Simulation summary

Sc17TaMo2TcO36 [P1]
functional: r²SCAN
bulk elastic modulus: 180 GPa

LiSrYMg3N4 [C2/m, no. 12]
functional: HSE
calculated smallest direct gap: 2.78 eV
calculated E_g (with SOC): 2.77 eV

Zr2ReAl3 [P63/mmc]
functional: r²SCAN
formation energy from the elements: -0.6 eV per atom

mullite-type Bi2Ga4O9
functional: r2SCANh
calculated energy gap: 4.2 eV
observed: band gap 2.75 eV (powder)

stishovite (silicon(IV) oxide)
functional: r2SCAN+rVV10
total magnetic moment per atom: 0.0 μB per atom

AgMg2InS4 [Cm, no. 8]
functional: r²SCAN
total magnetic moment per atom: 0.0 μB per atom

Mg2Ga4O2S5Cl2 [P-3m1, no. 164]
functional: HSE
calculated energy gap: 1.3 eV

Ir15In3Sn4B8 [P-62m, no. 189]
functional: r²SCAN
total magnetic moment per atom: 0.0 μB per atom

Co3Ir [P63/mmc], (10-10) surface
functional: r²SCAN
E_vac − E_F: 4.7 eV

Mg2Ti2C [P-3m1, no. 164]
functional: r²SCAN
atomic volume: 17 Å3/atom

Mg2BiI [I-42d]
functional: HSE06 with spin-orbit coupling
calculated energy gap: 1.2 eV

cubic inverse perovskite Ca3GeO
functional: r²SCAN
atomic volume: 21 Å3/atom
observed: volume 21.14 Å³/atom (diffraction)

Ra2Bi2O7 [Imma]
functional: HSE
calculated smallest direct gap: 1.56 eV
calculated E_g (with SOC): 1.25 eV

AcNiF6 [P-1, no. 2]
functional: r2SCAN+U
bulk elastic modulus: 77 GPa

MgPt3TlSb [P63/mmc, no. 194]
functional: r2SCAN+rVV10
bulk elastic modulus: 131 GPa

Ti5Ru8Sn3 [Pm-3m, no. 221]
functional: r2SCAN+rVV10
atomic volume: 15 Å3/atom